crystal & space group & system & theory & remark & result & experimental value \\
\hline
Ga$_5$InN$_6$ & Pmm2 & - & hybrid DFT (HSE06) & - & computed min. direct gap 2.251 eV & - \\
GaAl4BP6 & Cm & +3% uniaxial strain along [010] & hybrid DFT (HSE06) & - & computed min. direct gap 1.786 eV; m$_h$* (harmonic average over directions) 0.380 mₑ & - \\
Sn3PtS7Te & R3m & - & hybrid DFT (HSE06) & - & computed min. direct gap 1.093 eV & - \\
ordered GaP$_{0.5}$As$_{0.5}$ & P3m1 & - & GW (G0W0@PBE) & - & computed min. direct gap 1.459 eV & GaP0.5As0.5 (alloy, F-43m): smallest direct gap = 2.04 eV (polycrystal, 1e+17 carriers per cm³, 300 K, electroreflectance) \\
SnGeSi$_2$O$_8$ & Pm & - & mTASK & - & computed min. direct gap 4.178 eV & - \\
C$_{14}$H$_8$N$_2$Se$_3$ & Pca2$_1$ & 8 GPa & DSH & doubtful: differences from other cells or methods may come from unequal k-meshes, smearings or other settings & computed min. direct gap 2.105 eV & - \\
C$_4$H$_4$GaI$_3$N$_2$ & P$\bar{1}$ & 2 GPa & GLLB-SC & - & computed min. direct gap 3.449 eV & - \\
CaInNO & Pca2$_1$ & - & hybrid DFT (HSE06) & - & computed min. direct gap 2.053 eV & - \\
CsCl-type SrO & - & - & B1WC & - & computed min. direct gap 4.171 eV & SrO (Fm-3m): smallest direct gap = 5.79 eV (at X, at an unstated temperature, by optical measurements, on a single crystal) \\
C$_{14}$H$_{10}$ & P2$_1$ & - & N12-SX & - & computed min. direct gap 3.661 eV & - \\
RbKCl$_2$F$_{12}$ & R$\bar{3}$ & -2% biaxial strain parallel to (11$\bar{2}$0) & hybrid DFT (HSE06) & - & computed min. direct gap 4.619 eV & - \\
Ca$_2$BiSbO$_6$ & C2/m & - & HSE06@PBE & - & computed min. direct gap 3.913 eV & - \\
Sr$_6$SbP$_5$ & P31m & in the Ca$_6$SbP$_5$ lattice & hybrid DFT (HSE06) & - & computed min. direct gap 1.700 eV & - \\
In2GaYN4 & Amm2 & - & hybrid DFT (HSE06) & - & computed min. direct gap 1.394 eV & - \\
Zn4SSeTe2 & I-42m & - & hybrid DFT (HSE06) & - & computed min. direct gap 2.016 eV; median of the energy distribution of optical transitions 5.949 eV & - \\
Cs$_2$GeClBr$_3$ & Immm & -1% biaxial strain parallel to (001) & DFT-PBEsol & - & computed min. direct gap 1.096 eV & - \\